DFT results

When orthorhombic NaY2Te3 [Immm] is calculated with DFT-r2SCAN, the density is 5.35 g cm⁻³, the energy relative to competing phases is 17 meV/atom, the cohesive energy is 4.25 eV atom⁻¹ and the total density of states (TDOS) at E_F is 0.36 per eV per atom.

We ran DFT-r2SCAN on the (131) surface of YZrGa3 [Cmcm] and found that its electron work function is 4.17 eV.

When CuAu2AsSe4 [I-4] is calculated with r2SCAN+rVV10, the mean atomic volume is 23.7 Å³ per atom.

When ScAlO3 [P63cm] is calculated with DFT-HSE06, the formation energy per atom is -3.43 eV atom⁻¹.

When cubic TbNbRu2 [Fm-3m] is calculated with DFT-r2SCAN, the 1/α at 30.4 nm (TDDFT) is 10.1 nm, the 1/α at 58.4 nm (TDDFT) is 11.0 nm, the R(30.4 nm) from TDDFT is 2.97 % and the R(58.4 nm) from TDDFT is 9.5 %.

When hexagonal Hf2Zr2AuC3 [P6_3/mmc] is calculated with DFT-r2SCAN, the net spin moment is 0.00 Bohr magnetons per atom.

When monoclinic Ba3In2P4 [C2/c] is calculated with derived from AMSET without the carriers' screening of phonons (r2SCAN's bands fitted to HSE06's, with spin-orbit coupling), and from the phonons' Boltzmann equation (r2SCAN+rVV10), the maximum p-type thermoelectric figure of merit at 600 K (κ_L scaled from 300 K) is 0.225.

We ran DFT-r2SCAN on orthorhombic Nd3B2N3 [Cmmm] and found that its density is 7.19 g cm⁻³, its energy relative to competing phases is 21 meV/atom and its total density of states (TDOS) at E_F is 0.23 per eV per atom.

When a (110) slab of tetragonal Ca3MgSe4 [P4/mmm] is calculated with DFT-r2SCAN, the surface formation energy is 0.39 J/m^2.

We ran Boltzmann equation in r2SCAN on double perovskite Ca2FeMoO6 (remark: without scattering by electrons or spins) and found that its ratio of maximum to minimum directional lattice thermal conductivity at room temperature from the Boltzmann transport equation with the r2SCAN functional is 1.21, its κ_lat along the lowest-conductivity axis (T = 300 K, BTE, r²SCAN) is 4.51 W m⁻¹ K⁻¹ and its mean phonon thermal conductivity at room temperature calculated with the r2SCAN functional is 4.92 W m⁻¹ K⁻¹.

We ran r2SCAN0 on thortveitite-type Sc2Ge2O7 and found that its formation energy per atom is -2.83 eV atom⁻¹.

When rhombohedral Ho3Cd8 [R-3m] is calculated with DFT-r2SCAN, the B_0 is 63 GPa.

When rock-salt TiN [Fm-3m] is calculated with r2SCAN, with a whole hole, the X-ray absorption cross section at the first maximum of the nitrogen K edge in the full-core-hole approximation is 1.612 Mb, the position of the first N K-edge XANES peak (full core hole) is 399.07 eV, the N K-edge energy at the first inflection point (full core hole) is 397.4 eV and the photon energy of the most intense N 1s NEXAFS resonance with a full core hole is 399.1 eV.

When orthorhombic Sr7Sn3O2 [Cmmm] is calculated with DFT-r2SCAN, the density is 4.88 g cm⁻³, the energy relative to competing phases is 99 meV/atom, the cohesive energy is 3.78 eV atom⁻¹ and the total density of states (TDOS) at E_F is 0.35 per eV per atom.

We ran DFT-r2SCAN on monoclinic Sc5ZrN4 [C2/m] and found that its λ⟨ω²⟩ (r2SCAN, with any SOC correction) is 457 meV² and its logarithmic average phonon frequency ω_log in r2SCAN, including any spin-orbit correction is 38.2 meV.

When monoclinic Na2ZnPtO4 [P2/m] is calculated with G₀W₀@r2SCAN, the electron Fermi-surface complexity factor from one-shot GW is 1, the electron effective mass m* from single-shot GW along the axis of smallest mass is 0.48 m0, the m_e* (G0W0, heaviest direction) is 0.75 m0, the assured electron complexity factor (G0W0) is 1 and the assured DOS mass m_d* for electrons from G₀W₀ is 0.59 m0.

We ran DFT-r2SCAN on orthorhombic YMnGaO5 [Pbam] and found that its net spin moment is 0.00 Bohr magnetons per atom.

When tetragonal Mg2SnSiP4 [I-4] is calculated with r2SCAN+rVV10, the mean atomic volume is 22.7 Å³ per atom.

When orthorhombic Ba3B2N4 [P2_12_12_1] (wavelength: 355, thickness: 2000, diameter: 50, bias: 3, gap: HSE06, bands: semilocal, hole mobility: 3) is calculated with HSE06, with r2SCAN's spin-orbit correction (remark: with an input set by hand), the computed photodiode band gap is 3.56 eV.

When monoclinic Gd2ZrO5 [P2_1/c] is calculated with DFT-r2SCAN, the density is 7.28 g cm⁻³ and the cohesive energy is 7.21 eV atom⁻¹.

When rhombohedral Tb7NiI12 [R-3] is calculated with r2SCAN with the gap of HSE06, with independent particles, the optical constant k of the film at 248 nm is 1.03 and the Re(ñ) of the film at 248 nm is 2.36.

We ran DD-r2SCANH with spin-orbit coupling on InGaS3 [Cmc21] and found that its computed E_gap is 3.26 eV. In experiments on InGaS3 (P61), the band gap is 2.73 eV (imaging spectroscopic ellipsometry).

We ran QSGW on wurtzite-derived Zn3MoN4 and found that its computed E_gap is 3.84 eV.

When a (201) slab of monoclinic Hf2Ta2C3 [C2/m] is calculated with DFT-r2SCAN, the electron work function is 3.74 eV.

We ran DFT-r2SCAN on a (102) slab of tetragonal BaSiP2 [I-42d] and found that its surface formation energy is 0.72 J/m^2.

We ran DFT-r2SCAN on Sc2Se2S [C2/m] and found that its B_0 is 55 GPa.

When tetragonal ScAg2In4 [P4/mmm] is calculated with DFT-r2SCAN, the second-highest principal plasma energy divided by the highest is 1, the solar absorptivity of a planar surface is 37 %, the luminous transmittance in daylight (10 nm film) is 19 %, the Q_LSP (−ε′/ε″) at 633 nm is 0.23, the reflectivity R(λ = 633 nm) is 62 % and the reflectance difference between polarizations at 633 nm is 0 points.

When rhombohedral ZnMnTi2O6 [R3] is calculated with r2SCAN+U, with HSE06's ε∞, the total (electronic + ionic) dielectric constant is 31.9.

When monoclinic Ba2TiOF6 [C2/m] is calculated with r2SCAN+U+rVV10, without spin-orbit coupling, averaged at 300 K, over all directions (remark: or more), the average effective mass of holes is 50.00 m0.

We ran DFT-HSE06 on orthorhombic RbHgCl3 [Pnma] and found that its computed E_gap is 4.11 eV.

When tetragonal Cu2BeGeSe4 [I-4] (temperature: 300) is calculated with derived from AMSET without the carriers' screening of phonons (r2SCAN's bands fitted to HSE06's, with spin-orbit coupling), and from the phonons' Boltzmann equation (r2SCAN), the dimensionless figure of merit at 600 K, optimised over electron concentration, with the phonon thermal conductivity scaled from 300 K is 0.298.

We ran DFT-r2SCAN on orthorhombic Sc4S3 [Cmmm] and found that its second-highest principal plasma energy divided by the highest is 0.85, its solar absorptivity of a planar surface is 41 %, its luminous transmittance in daylight (200 nm film) is 0.00 %, its Q_LSP (−ε′/ε″) at 555 nm is 0.65, its reflectivity R(λ = 555 nm) is 58 % and its reflectance difference between polarizations at 555 nm is 5 points.